DFT results

Task: estimate the MACE-MPA-0 (machine-learned potential) result for Pb₂HfRuO₆ (space group I4/m, tetragonal).
Answer: lowest optical phonon at the zone centre (negative if imaginary) -43.63 cm⁻¹

Task: estimate the GGA-PBEsol result for Ti2InC (space group P63/mmc) (-1.5% biaxial strain in the (11-20) plane).
Answer: density of states within about 0.2 eV of the Fermi level 0.305 states/eV per atom, energy relative to the unstrained cell 6.891 meV/atom and mean in-plane stress, positive in tension -5.003 GPa

Q: What does PET-MAD-S 1.6 (machine-learned potential) give for Hf4ZrN5 (space group I4/mmm)?
A: The formation energy is -1.92 eV per atom.

Task: estimate the WC result for cubic dirubidium sulfide (at p = 6 GPa).
Answer: calculated smallest direct gap 3.113 eV

Q: What does GGA-PBE give for sodium metagermanate (Na₂GeO₃) (space group Cmc2₁, orthorhombic)?
A: The formation energy is -1.76 eV per atom.

In experiments on GaAlO3 (alloy, R-3c), the band gap is 6.45 eV (film, XPS energy-loss onset).
Q: What does revPBE+D3 give for GaAlO3 (space group R3c)?
A: The calculated band gap is 3.68 eV.

Q: What does PBE+SOC give for NaTl-type LiCd (space group Fd3̄m, cubic)?
A: The density of states within about 0.2 eV of the Fermi level is 0.324 states/eV per atom and the mean Fermi velocity is 10.33 10⁵ m/s.

Q: What does GGA-PBE give for TiWO₅ (space group I4mm, tetragonal) (at p = 6 GPa)?
A: The lattice constant a is 5.146 Å, the lattice constant c is 8.973 Å, the density is 4.356 g/cm³ and the mean distance to the nearest neighbour is 1.839 Å.